MACE-MPA-0 (machine-learned potential) predicts that a neutral C vacancy in Zr2CO in R-3m (28-atom cell, from the pure elements) has a formation energy of 2.65 eV. PBEsol gives a V_Zn^{0} center (site 1 of 2) in ordered Mg0.4Zn0.6O in Imm2 (pure-element reservoirs, 30-atom supercell) a formation energy of 6.08 eV. PBE+D3(BJ) gives a 2D sheet of Sn3SSe5 in R3 (2 ML) (remark: doubtful) an electron affinity of 5.31 eV. PBEsol gives a (110) slab of double perovskite ReBa2LiO6 (11.4 Å thick film) a calculated band gap of 1.76 eV. r2SCAN gives a (001) slab of rock-salt HfC (4.6 Å thick film) (remark: doubtful: it includes the strain energy of another functional's geometry) a surface energy of 1.99 J/m2. In experiments on HfC (phase not stated), the mean surface energy is 2.13 J/m² (1723 K, multiphase equilibrium). PBE gives a (110) slab of Cu2AgCo in P4/mmm (3.8 Å thick film) a work function of 4.59 eV. PBE+D3(BJ) predicts that a 2D sheet of 3R-WS2 (4 ML) has a cleavage energy of 0.59 J/m2. PBE predicts that a S_i^{0} center in GaInS3 in R3c (30-site supercell) has a largest shift of a host atom of 0.645 Å. PBEsol gives Zn2PBr in P2 a formation energy of -0.38 eV/atom. r2SCAN gives HfWO4 in Cmmm a formation energy of -2.75 eV/atom. PBEsol gives a (001) slab of Pb4Pt in Ccce (13.3 Å thick film) a mean distance to the nearest neighbour of 2.794 Å, a distance between the film's outermost nuclei of 12.14 Å and a shortest distance between two atoms of 2.698 Å. PBEsol gives a (11-20) slab of anti-CdCl2-type Cs2O (6.2 Å thick film) a surface energy of 0.22 J/m2. PBE+D4 predicts that a (11-20) slab of ordered In0.5Ga0.5N in P3m1 (6.7 Å thick film) has a calculated band gap of 0.93 eV. In experiments on In0.5Ga0.5N (alloy, wurtzite, P63mc), the band gap is 1.75 eV (film, 295 K, optical absorption). PBEsol predicts that ordered CsBr0.75Cl0.25 in Im-3m has a calculated band gap of 4.54 eV. PBEsol predicts that a (111) slab of IrCs2Cl6 in Fm-3m (11.7 Å thick film) has a mean distance to the nearest neighbour of 2.595 Å, a distance between the film's outermost nuclei of 8.591 Å and a shortest distance between two atoms of 2.320 Å. PBE gives a (11-20) slab of VSiC2 in P3m1 (4.7 Å thick film) a mean distance to the nearest neighbour of 1.852 Å, a distance between the film's outermost nuclei of 3.324 Å and a shortest distance between two atoms of 1.799 Å.